{"formula": "monoclinic Br3Li4Sb3", "sg": "Cm", "xc": "DFT-PBEsol", "volume [Å³/atom]": 28}
{"formula": "orthorhombic lead hafnium titanium oxide (Pb2HfTiO6)", "sg": "Pmm2", "case": "+0.8% equibiaxial strain in (001)", "xc": "DFT-PBE", "volume [Å³/atom]": 14}
{"formula": "rhombohedral iridium nickel silicide (IrNi3Si8)", "sg": "R-3m", "case": "-2.4% equibiaxial strain in (0001)", "xc": "PET-MAD-S 1.6 (machine-learned potential)", "volume [Å³/atom]": 13}
{"formula": "tetragonal magnesium indium arsenide (Mg2In3As3)", "sg": "P4mm", "xc": "DFT (LDA)", "volume [Å³/atom]": 21}
{"formula": "rhombohedral BaTiO3", "sg": "R3m", "case": "+1.6% uniaxial strain along [0001]", "xc": "CHGNet 0.3.0+D3(BJ) (machine-learned potential)", "volume [Å³/atom]": 13, "measured": "unstrained BaTiO3 (R3m): volume 12.84 Å³/atom (diffraction)"}
{"formula": "CsAlF4", "sg": "I-4m2", "xc": "SevenNet-l3i5 (machine-learned potential)", "volume [Å³/atom]": 21, "measured": "CsAlF4 (P-62m): volume 16.12 Å³/atom (diffraction)"}
{"formula": "cinnabar HgTe", "sg": "P3121", "xc": "PET-MAD-S 1.6 (machine-learned potential)", "volume [Å³/atom]": 33, "measured": "HgTe (F-43m): volume 33.70 Å³/atom (diffraction)"}
{"formula": "alpha-Ga2O3", "case": "+0.75% uniaxial deformation along [1-100]", "xc": "DFT-PBEsol", "volume [Å³/atom]": 10, "measured": "unstrained Ga2O3 (C2/m): volume 10.44 Å³/atom (273 K, diffraction)"}
{"formula": "anti-Ruddlesden-Popper Ba4OSb2", "sg": "I4/mmm", "case": "-3% uniaxial deformation along [110]", "xc": "DFT-r2SCAN", "volume [Å³/atom]": 36, "measured": "unstrained Ba4OSb2 (I4/mmm): volume 33.55 Å³/atom (diffraction)"}
{"formula": "orthorhombic hafnium zirconium oxide (Hf3ZrO8)", "sg": "Amm2", "xc": "DFT-PBE", "volume [Å³/atom]": 11}
{"formula": "ScInAl4N6", "sg": "Cm", "case": "+3% biaxial strain in the (001) plane", "xc": "CHGNet 0.3.0+D3(BJ) (machine-learned potential)", "volume [Å³/atom]": 12}
{"formula": "InAu3", "sg": "Fm-3m", "xc": "DFT-PBEsol", "volume [Å³/atom]": 18, "measured": "InAu3 (Pmmn): volume 17.98 Å³/atom (diffraction)"}